Simulation summary

WC run on In3Ti [I4/mmm, tetragonal] finished: electronic DOS in a window of about ±0.2 eV centered on the Fermi energy = 0.517 states/eV per atom, Fermi velocity averaged over the Fermi surface = 4.393 10⁵ m/s
SCAN run on TiN [P63/mmc], started as P63/mmc finished: mean atomic volume = 11.2 Å3/atom [experimental value: TiN (Fm-3m): volume 9.49 Å³/atom (diffraction)]
DD-RSH-CAM run on stannite-type ZnCu2SiTe4 finished: calculated lowest direct bandgap = 1.276 eV [experimental value: band gap 1.47 eV (tetragonal)]
SOGGA11 run on LaYSe3 [Fdd2] finished: mean atomic volume = 33.5 Å3/atom
hybrid DFT (HSE06) run on PdPt3Te4 [C2/m] finished: calculated E_gap = 0.00 eV
rSCAN run on Al3Nb5 [Cmmm, orthorhombic], keeping the Nb5In3 lattice finished: electronic DOS in a window of about ±0.2 eV centered on the Fermi energy = 0.679 states/eV per atom
hybrid DFT (HSE06) run on CsKTe [P42/mmc] (remark: without LO-TO splitting) finished: highest-frequency Γ mode without LO–TO splitting = 106 cm-1
r²SCAN+SOC run on GaZn3Ti2 [Pmm2, orthorhombic] finished: electronic DOS in a window of about ±0.2 eV centered on the Fermi energy = 0.539 states/eV per atom
vdW-DF3-opt2 run on Cu2HfMg [P4/mmm, tetragonal] finished: mean atomic volume = 16.0 Å3/atom
HSE06+D3(BJ) run on SnMo3S7Te [P3m1, trigonal] finished: electronic DOS in a window of about ±0.4 eV centered on the Fermi energy = 0.055 states/eV per atom, polycrystalline shear modulus in the Voigt-Reuss-Hill approximation = 34.85 GPa, Hill Young's modulus EH = 88.84 GPa, second-order elastic constant C11 = 223.0 GPa, second-order elastic constant C12 = 62.44 GPa, second-order elastic constant C13 = 11.36 GPa
DFT-PBEsol run on Bi2MgSrRb2 [P-4m2, tetragonal], keeping the Cs2SrMgBi2 lattice (remark: without LO-TO splitting) finished: highest-frequency Γ mode without LO–TO splitting = 171 cm-1
vdW-DF3-opt2 run on Al4Ni5Hf [P4/mmm, tetragonal] finished: electronic DOS in a window of about ±0.2 eV centered on the Fermi energy = 0.595 states/eV per atom